Calculated properties

When ordered PtGe₀.₅Si₀.₅ [P2₁/m] is calculated with MACE-MPA-0 (machine-learned potential), the bulk modulus B is 171 GPa. When HfZrTi₂N₄ [Pmmm] is calculated with SevenNet-l3i5 (machine-learned potential), the bulk modulus B is 258 GPa. When ordered Cd₀.₂Hg₀.₈Te [Imm2] is calculated with r²SCAN, the bulk modulus B is 40 GPa. When HfSiS [P4/nmm] is calculated with r²SCAN, the bulk modulus B is 141 GPa. We ran r²SCAN on BaPbZr₂O₆ [P4/mmm] and found that its bulk modulus B is 167 GPa. We ran PET-OMat-S (machine-learned potential) on In₂YAlN₄ [Pm] and found that its bulk modulus B is 126 GPa. When CrMoN2 [P3m1] is calculated with PET-OMat-S (machine-learned potential), the bulk modulus B is 305 GPa. As measured, unstrained FeCo (alloy, Im-3m) has a bulk modulus of 188 GPa (300 K, from dynamic elastic moduli). When FeCo [Pm-3m] (on the lattice of BeCo) is calculated with MACE-MPA-0 (machine-learned potential), the bulk modulus B is 400 GPa. When Cd5ZnS5Se [P2] is calculated with Stillinger-Weber (force field), the bulk modulus B is 62 GPa. Experiment gives CuZn (Pm-3m) a bulk modulus of 116.2 GPa (from measured elastic constants). We ran MACE-MPA-0 (machine-learned potential) on β-brass (CuZn) [Pm-3m] and found that its bulk modulus B is 112 GPa. When Al2YLuO6 [P3m1] is calculated with SevenNet-l3i5 (machine-learned potential), the bulk modulus B is 83 GPa. We ran MACE-MPA-0 (machine-learned potential) on MnNiS2 [R-3m] and found that its bulk modulus B is 81 GPa. In the lab, Ag (Fm-3m) shows a bulk modulus of 103 GPa (isotropic). When silver is calculated with PBEsol, the bulk modulus B is 120 GPa. When SrTiO3 (Pm-3m) is measured, the bulk modulus is 183 GPa (cubic, polycrystal, 293 K). When cubic perovskite strontium titanate is calculated with r²SCAN, the bulk modulus B is 191 GPa. When TiIn₃N₄ [Pm-3m] is calculated with SevenNet-l3i5 (machine-learned potential), the bulk modulus B is 194 GPa. When NbCoAl₁₀ [R-3] is calculated with PET-OMat-S (machine-learned potential), the bulk modulus B is 101 GPa. We ran PET-OMat-S (machine-learned potential) on InBSb₂ [R3m] and found that its bulk modulus B is 46 GPa. Experiment gives SiO2 (P41212) a bulk modulus of 16.4 GPa (Hill average of Brillouin-scattering elastic constants). When alpha-cristobalite silica [P4₁2₁2] is calculated with PET-OMAD-S (machine-learned potential), the bulk modulus B is 12 GPa. When HgAs₂O₆ [P-31m] is calculated with PBEsol, the bulk modulus B is 139 GPa. When WC (hexagonal, P-6m2) is measured, the bulk modulus is 439 GPa. When beta-tungsten carbide is calculated with PBEsol, the bulk modulus B is 392 GPa. When K₃Ta₂NbO₉ [P4/mmm] is calculated with MACE-MPA-0 (machine-learned potential), the bulk modulus B is 170 GPa. When titanium diselenide [P-3m1] (keeping the HfSe₂ lattice) is calculated with PBE+D3(BJ), the bulk modulus B is 13 GPa. As measured, GeS2 (amorphous) has a bulk modulus of 13.5 GPa. When germanium disulfide [P4₂/nmc] is calculated with vdW-DF-cx, the bulk modulus B is 40 GPa. We ran SevenNet-l3i5 (machine-learned potential) on SnGe₂Si₃N₈ [C2] and found that its bulk modulus B is 204 GPa.